Calculated properties

formula, space group, system, theory, remark, result, expt.
Al3 Ga2 Sn1 Sr5, P-6m2, -, hybrid DFT (HSE06), -, N(E) within ~0.4 eV of EF 0.290 states/eV per atom, -
C2 Mo1 Si1 Ti2, P3m1, "neutral missing silicon atom (v_{Si}) (12-fold site), 48-atom supercell", DFT (r2SCAN), -, average outward displacement of the defect's nearest neighbors 0.007 Å; maximum host-atom displacement 0.185 Å, -
TiSi2, P3212, "Pb substituting for Ti, 1 in 9", hybrid DFT (HSE06), -, substitution energy 5.35 eV, -
Pt3Al, Pm-3m, "Pd substituting for Al, 1 in 8", DFT (r2SCAN), -, "a-axis lattice constant 3.896 Å; ⟨dNN⟩ (dopant site, 12-fold coordination) 2.789 Å; relative change in volume per atom 0.498 %", -
Bi3 O6 Sc1, P2₁/c, "neutral missing oxygen atom (v_{O}) (site 1 of 3), 40-atom supercell", hybrid DFT (HSE06), -, theoretical maximum gap around the Fermi energy 2.215 eV; theoretical electronic gap between occupied and empty levels 2.215 eV, -
Ga4P3Sb, P3m1, "neutral P vacancy (site 3 of 3), 32-atom cell", DFT (r2SCAN), doubtful, net spin magnetic moment per cell 0.445 μ_B; largest on-site spin moment 0.042 μ_B, -
Ag1 Sr1 Te3 V1, P2₁/m, -, MACE-MPA-0 (machine-learned potential), -, average volume per atom 28.3 Å^3/atom, -
Cu1 Sc1 Se2, C2/m, "(110) surface plane, 11.1 Å thin film", r²SCAN+SOC, doubtful: it includes the strain energy of another functional's geometry, surface energy σ 0.61 J m-2, -
Ru1 Sn1, Pm-3m, "neutral missing ruthenium atom (v_{Ru}), 32-atom supercell, Sn-rich conditions", DFT-PBEsol, -, E_form 0.14 eV, -
As1 O4 Sc1, P2₁/c, -, vdW-DF3-opt2, -, average volume per atom 10.7 Å^3/atom, -
Al1 C2 Sn1 Ti4, P-6m2, "neutral missing aluminum atom (v_{Al}), 32 atoms per supercell, pure elements as reference", DFT-PBEsol, -, E_form 3.01 eV, -
chalcopyrite-type ZnSnP₂, -, "fluorine substituting for phosphorus (F_{P}), on 1 of 16 sublattice sites", TM, -, theoretical maximum gap around the Fermi energy 0.721 eV; theoretical electronic gap between occupied and empty levels 0.721 eV, "undoped ZnSnP2 (chalcopyrite, I-42d): band gap = 1.66 eV (at Γ)"
Au1 Co1 S2, P2/c, "neutral sulfur-on-gold antisite (S_{Au}), 32 atoms per supercell, pure elements as reference", r²SCAN+rVV10+SOC, doubtful: it includes the strain energy of another functional's geometry, E_form 0.68 eV, -
Ba1 Ga1 Zn1, Pnma, "(010) surface plane, 7.3 Å thin film", DFT (r2SCAN), -, N(E) within ~0.2 eV of EF 0.746 states/eV per atom, -
Al1 Ba2, C2/m, "(010) surface plane, 9.1 Å thin film", DFT-PBEsol, -, N(E) within ~0.2 eV of EF 1.127 states/eV per atom, -
O5 Sr2 Ti2, P4/mmm, "neutral missing strontium atom (v_{Sr}) (8-fold site), 36-atom supercell", DFT-PBEsol, -, N(E) within ~0.4 eV of EF 0.374 states/eV per atom, -
Co1 Cu2 Zr1, I4/mmm, -, DFT (r2SCAN), -, bulk modulus 163 GPa, -
Ag1 Sb1 Te2, P-3m1, "neutral tellurium-on-silver antisite (Te_{Ag}) (site 1 of 2), 36-atom supercell", DFT (r2SCAN), -, average outward displacement of the defect's nearest neighbors 0.069 Å; maximum host-atom displacement 0.144 Å, -
Al1 O4 W1, C2/m, "hafnium substituting for aluminum (Hf_{Al}), on 1 of 6 sublattice sites", DFT-PBEsol, "doubtful: the moment doesn't fit the electron count, so bands are partly filled on this k-mesh", net spin magnetic moment per cell 1.79 μ_B; largest on-site spin moment 0.454 μ_B, -
Al4 As3 Ga1 P2, R3m, "(11-20) surface plane, 4.0 Å thin film", DFT (r2SCAN), -, E_vac − E_VBM 5.98 eV, -
Co2 Cu1 Ta3, P4/mmm, -, DFT (r2SCAN), -, average volume per atom 14.1 Å^3/atom, -
Al3 Cu2 Hf1 Ni1 Sc2, Cm, -, hybrid DFT (HSE06), -, N(E) within ~0.4 eV of EF 0.385 states/eV per atom, -
ordered GeS₀.₅Se₀.₅, P2₁/c, "2D form, 1L", r²SCAN+rVV10, doubtful: it relaxed to a cell whose proportions differ from the given one's by over 8%, E_vac − E_VBM 5.27 eV, "GeS0.5Se0.5 (alloy, Pnma): ionisation energy = 5.6 eV (XPS)"
Ir3 Ni3 Zr2, Pmmm, -, vdW-DF3-opt2, -, N(E) within ~0.4 eV of EF 0.813 states/eV per atom, -
Co1 Cu2 Ni3, P3m1, "(11-20) surface plane, 7.4 Å thin film", r²SCAN+rVV10, doubtful: it includes the strain energy of another functional's geometry, surface energy σ 2.61 J m-2, -
F6 Li2 V1, P4₂/mnm, "zinc substituting for lithium (Zn_{Li}), on 1 of 8 sublattice sites", r²SCAN+rVV10, -, theoretical maximum gap around the Fermi energy 2.295 eV; theoretical electronic gap between occupied and empty levels 0.000 eV, -
double perovskite NaLa₂RuO₆, -, "rhodium substituting for ruthenium (Rh_{Ru}), on 1 of 4 sublattice sites", optB88-vdW, not the ground state; doubtful: it includes the strain energy of another functional's geometry, substitution energy 1.51 eV, -
As1 Nb3 P2, Fdd2, -, DFT-PBEsol, -, a-axis lattice constant 4.755 Å; cell length b 14.26 Å; unit cell dimension c 11.37 Å; mass density 7.162 g/cc; average nearest-neighbor distance ⟨dNN⟩ 2.531 Å; separation of the closest pair of atoms 2.518 Å, -
As1 Co1 Hf1 Zr1, -, "film, in (100) orientation,, film thickness ~10 Å, plane indexed on the ordered lattice", hybrid DFT (HSE06), -, theoretical band gap 0.00 eV, -
spinel Ni₂GeO₄, -, "bromine substituting for oxygen (Br_{O}), on 1 of 16 sublattice sites", PBEsol+SOC, -, net spin magnetic moment per cell 15.02 μ_B; largest on-site spin moment 1.531 μ_B; maximum absolute local orbital moment 0.149 μ_B, -
Ba3SrNb2O9, P-3m1, "Pt substituting for Nb, 1 in 4", DFT (r2SCAN), -, net spin magnetic moment per cell 1 μ_B; largest on-site spin moment 0.406 μ_B, -
Ca2BiSb, R3m, "(11-20) surface, 4.9 Å film", DFT-PBEsol, -, theoretical minimum vertical band gap 0.175 eV, -